First-principles data

We ran PBEsol on Ce4CuPt3In2 in Amm2 and found that its V/N is 22.0 Å³ per atom.
We ran r2SCAN on Cd2 Rh1 Y1 Zn2 in Imm2 and found that its V/N is 17.9 Å³ per atom.
We ran HSE06 on MgCd2Se3 in C2 and found that its V/N is 24.8 Å³ per atom.
We ran PET-OMAD-S (machine-learned potential) on Mo9 Nb2 Ta1 in Immm and found that its V/N is 15.8 Å³ per atom.
We ran GAM on Co3 Ir1 Ni1 in Cm and found that its V/N is 12.1 Å³ per atom.
We ran PET-OMat-S (machine-learned potential) on B4 Co2 Ni1 Pt1 in Cm and found that its V/N is 8.7 Å³ per atom.
When Sr4In2Au6Sn3Ge5 in Fmm2 is calculated with PET-OMAD-S (machine-learned potential), the V/N is 22.9 Å³ per atom.
We ran HSE06 on Ni2 Si2 Zr1 in Fmmm and found that its V/N is 13.5 Å³ per atom. In the lab, Ni2 Si2 Zr1 (I4/mmm) shows a volume of 13.61 Å³/atom (diffraction).
We ran PBEsol on Ba1 Cd1 Ga2 Li1 in C2 and found that its V/N is 23.6 Å³ per atom.
When As2 P1 Sb1 Sn2 Zn2 in P1 is calculated with r2SCAN, the V/N is 26.0 Å³ per atom.
When Eu1 Pd5 in Cmmm is calculated with PBEsol, the V/N is 17.7 Å³ per atom.
When Cl4 Fr1 K2 Rb1 in P2/m is calculated with HSE06, the V/N is 36.6 Å³ per atom.
When Al1 In1 P1 Sb1 in R3m is calculated with r2SCAN, the V/N is 27.3 Å³ per atom.
When Al1 Bi1 S2 in P2/c is calculated with PET-OMat-S (machine-learned potential), the V/N is 22.4 Å³ per atom.
When B2 LuCd is calculated with PET-MAD-S 1.6 (machine-learned potential), the V/N is 24.1 Å³ per atom.
When Ag1 Al4 Co6 Rh5 in Cm is calculated with r2SCAN (remark: doubtful: it relaxed to a cell whose proportions differ from the given one's by over 8%), the V/N is 12.9 Å³ per atom.
When C1 Nb2 Si1 in P6$_3$/mmc is calculated with MS0, the V/N is 13.8 Å³ per atom.
When Co16 Nb1 Ti1 in C2/m is calculated with MACE-MPA-0 (machine-learned potential), the V/N is 11.5 Å³ per atom.
We ran PBEsol on C1 F2 N2 Sr2 in P$\bar{3}$m1 and found that its V/N is 16.5 Å³ per atom.
When Hg2 S1 Te3 Zn2 in Cm is calculated with r2SCAN, the V/N is 29.6 Å³ per atom.
When Sr4Ir3PtSi4 in I-42m is calculated with PET-MAD-S 1.6 (machine-learned potential), the V/N is 25.6 Å³ per atom.
We ran PET-OMat-S (machine-learned potential) on Al4 Co1 Cu2 Rh1 in Cmm2 and found that its V/N is 13.1 Å³ per atom.
We ran SevenNet-0 (machine-learned potential) on In6 Ni3 Pd1 in P3m1 and found that its V/N is 18.7 Å³ per atom.
When Al3 Ba6 In1 O12 in Amm2 is calculated with PBEsol, the V/N is 15.1 Å³ per atom.
When Hf1 Mo9 Ti2 in Immm is calculated with N12, the V/N is 15.8 Å³ per atom.
We ran r2SCAN on Au2 C1 N1 Rh2 Sr4 in I4/mmm and found that its V/N is 22.4 Å³ per atom.
We ran SevenNet-l3i5 (machine-learned potential) on La1 Li1 Sn2 in Cmcm and found that its V/N is 25.6 Å³ per atom.
We ran HSE06 on marrite (AgPbAsS$_3$) and found that its V/N is 24.1 Å³ per atom. In the lab, it shows a volume of 22.90 Å³/atom (diffraction).
When TaNb11 in Immm is calculated with PBEsol, the V/N is 17.5 Å³ per atom.
When Cr1 Cs1 Se2 in R$\bar{3}$m is calculated with MACE-MPA-0 (machine-learned potential), the V/N is 26.8 Å³ per atom.
When Be1 Cd1 Se2 in I$\bar{4}$2d is calculated with PET-OMat-S (machine-learned potential), the V/N is 22.7 Å³ per atom.
When Bi1 O6 Ra1 Sb1 in C2 is calculated with r2SCAN, the V/N is 17.3 Å³ per atom.